SmNi2Ge2 (I4/mmm): calculated and measured properties

Lattice constant c
- calculated, PBEsol: 9.873 Å
- measured: 9.84 Å (single crystal, 295 K, single-crystal X-ray diffraction)
- measured: 9.809 Å (CeAl2Ga2 type)

Lattice constant a
- calculated, PBEsol: 4.054 Å
- measured: 4.098 Å (single crystal, 295 K, single-crystal X-ray diffraction)
- measured: 4.086 Å (CeAl2Ga2 type)